* AgGeF₃ (space group P2₁3): r²SCAN net magnetization 0.00 μ_B/atom
* BaFe₂O₄ (space group P6₃): r²SCAN mean atomic volume 15.9 Å3/atom [experiment: BaFe2O4 (Cmc21): volume 15.40 Å³/atom (diffraction)]
* CaMnO3 (space group Pnma): SCAN net magnetization 0.00 μ_B/atom
* Ti6GaC (space group R-3): r²SCAN ρ 4.93 g/cm³, energy relative to competing phases 94 meV/atom, cohesion energy 5.20 eV per atom, total DOS at the Fermi energy 0.65 per eV per atom
* Ta2Co3Si (space group Cmcm): r²SCAN enthalpy of formation -0.39 eV per atom
* SrO₂ (space group P1): r²SCAN shear modulus G 35 GPa, Young's modulus E 90 GPa
* Sr₄Ca₄Ti₃Ge₅O₂₄(110) (space group I4₁/a): r²SCAN surface energy 1.42 J/m²
* Co₅Ni₃ (space group Pn3̄m), u: 6.6, double counting: fixed, bands: pbesol, kelvin: 600: PBEsol+DMFT at 600 K with U = 6.6 eV and a fixed double counting spectral weight on magnetic ions normalised to the total at the poorer edge of the DMFT energy gap, assigned 0 if there is no gap or a broad band sets it 0.00 %